Computed values

Formula & Symmetry & System & observed & Theory & Remark & Result \\
\hline
AlGaO$_3$ & R3c & neutral O monovacancy, 40 atoms/cell & - & PBEsol & - & mean radial shift ⟨Δr⟩ of the defect's first neighbours (negative if inward) -0.066 Å; maximum host-atom displacement 0.491 Å \\
(11$\bar{2}$0)-oriented FeCo surface & P$\bar{6}$m2 & 7.5 Å slab & - & MEAM (force field) & - & E$_{surf}$ 2.30 J/m2 \\
rutile VO2 & P42/mnm & Nb substituting for V, 1 in 8 & - & LDA & - & N(E) within ~0.4 eV of E$_F$ 0.623 states/eV per atom \\
BaSi2 & I41/amd & - & BaSi2 (Pnma): formation enthalpy -36.6 kcal/mol (298 K) & r²SCAN & doubtful: it includes the strain energy of another functional's geometry & ΔE$_f$ -0.35 eV/atom \\
(010)-oriented VSi surface & Amm2 & 7.5 Å slab & - & PBE & - & avg. NN distance r$_{NN}$ 2.471 Å; film thickness t from the outermost nuclear positions 5.912 Å; minimum nearest-neighbour distance 2.438 Å \\
Cu$_5$Ni$_2$ & C2/m & - & - & EAM (force field) & - & lowest optical phonon frequency at Γ (imaginary shown as negative) 107.4 cm-1 \\
Ti2GaSi & - & (010) film, about 10 Å thick (on the ordered crystal's own axes), with Ge for the outermost Ga & - & LDA & doubtful & WF 4.10 eV \\
ordered AlP$_{0.8}$As$_{0.2}$ & I$\bar{4}$ & neutral Al-on-As antisite defect, 40-atom supercell, referenced to the pure elements & - & PBEsol & doubtful: it includes the strain energy of another functional's geometry & formation energy 3.96 eV \\
rock-salt TiN & Fm$\bar{3}$m & - & - & PBE & - & N(E) within ~0.4 eV of E$_F$ 0.420 states/eV per atom; max. Γ phonon freq. (computed cell) 539.6 cm-1 \\
CsI3 & Pnma & (001) surface, 5.0 Å film & bulk CsI3 (Pnma): band gap 1.79 eV (single crystal) & PBE+D3(BJ) & - & calculated direct gap E$_g$,dir 2.037 eV \\
Al2AsSb & Cm & - & - & PBE+D4 & - & bulk modulus B$_0$ 62 GPa \\
Be3Mn & Pm-3m & (111) surface, 9.3 Å film & - & r²SCAN & doubtful & WF 4.93 eV \\
(10$\bar{1}$0)-oriented PtTe surface & P6$_3$/mmc & 14.6 Å slab & - & PBE & - & N(E) within ~0.2 eV of E$_F$ 0.552 states/eV per atom \\
B1 TaC & - & neutral Ta monovacancy, 32-atom supercell, Ta-rich conditions & - & r²SCAN & doubtful & formation energy 3.58 eV \\
AlB$_3$SbAs$_3$ & R3m & - & - & r²SCAN & doubtful: it includes the strain energy of another functional's geometry & ΔE$_f$ 0.12 eV/atom \\
Hf3TiO8 & I-42m & neutral Hf vacancy (8-fold site), 24-atom cell, from the pure elements & - & PBE & doubtful: it includes the strain energy of another functional's geometry & formation energy 16.76 eV \\
BVS$_4$ & I$\bar{4}$ & Ti at the vanadium position, 1 out of 5 & - & PBEsol & - & unit cell dimension a 5.037 Å; unit-cell parameter c 9.203 Å; doped-site bond distance d$_{avg}$, averaged over the 4 nearest neighbours 2.276 Å; change in cell volume per atom 0.500 % \\
Cu$_3$AgPt & R3m & - & - & SevenNet-0 (machine-learned potential) & - & stiffness matrix element C44 30.44 GPa; Poisson's ratio from the Hill-averaged bulk and shear moduli 0.374; isotropic aggregate V$_P$ 4.100 km s⁻¹; transverse sound velocity v$_t$ of the polycrystalline aggregate 1.841 km s⁻¹; θ$_D$ from the mean sound velocity 255.5 K \\
MnAs$_2$O$_6$ & P$\bar{3}$1m & neutral Mn interstitial, 27 atoms/cell & - & PBE & - & total spin moment per cell 19.93 μ_B; maximum local spin moment 4.018 μ_B \\
delta-WN & P-6m2 & (11-20) surface, 9.9 Å film & - & PBE+rVV10L & doubtful: it includes the strain energy of another functional's geometry & E$_{surf}$ 2.14 J/m2 \\
perovskite MgKH$_3$ & - & neutral H monovacancy, 40-atom supercell, referenced to the pure elements & - & PBE+D3 & doubtful & formation energy 1.79 eV \\
Ag$_2$Sr & Imma & - & - & PBEsol & - & N(E) within ~0.4 eV of E$_F$ 0.380 states/eV per atom \\
Sn$_4$RuMg & I4/mcm & neutral Ru monovacancy, 24-atom supercell, referenced to the pure elements & - & PBEsol & - & formation energy 2.18 eV \\
AlScO$_3$ & R32 & - & - & HSEsol & - & calculated band gap 6.29 eV \\
gamma-HMnO$_2$ & P2$_1$/c & Cl at the O position (3-fold site), 1 out of 16 & - & PBE+U & doubtful & calculated largest energy gap near the Fermi level 1.040 eV \\
(001)-oriented ordered W$_{0.5}$Mo$_{0.5}$ surface & P2$_1$/m & 20.7 Å slab & - & LDA & - & N(E) within ~0.2 eV of E$_F$ 0.630 states/eV per atom \\
(010)-oriented PtTiSi$_2$ surface & Pmc2$_1$ & 18.7 Å slab & - & LDA & - & WF 5.01 eV \\
CdCs$_2$Se$_2$O$_6$ & R$\bar{3}$m & - & volume 18.52 Å³/atom (298 K, diffraction) & SevenNet-l3i5+D3(BJ) (machine-learned potential) & - & volume 19.1 Å³/atom \\
ScBC & P63/mmc & (11-20) surface, 4.4 Å film & - & r²SCAN & - & avg. NN distance r$_{NN}$ 1.880 Å; film thickness t from the outermost nuclear positions 3.374 Å; minimum nearest-neighbour distance 1.557 Å \\
(100)-oriented ordered Mg$_{0.6}$Zn$_{0.4}$O surface & C2/m & 13.1 Å slab & - & PBE+D3 & - & WF 5.28 eV \\
(11$\bar{2}$0)-oriented TaZrC$_2$ surface & R$\bar{3}$m & 8.0 Å slab & - & PBE & - & WF 3.61 eV \\
MoSSe & P63mc & sheet, 2 layers & - & PBE+D3(BJ) & - & cleavage energy E$_{cl}$ 0.61 J/m2 \\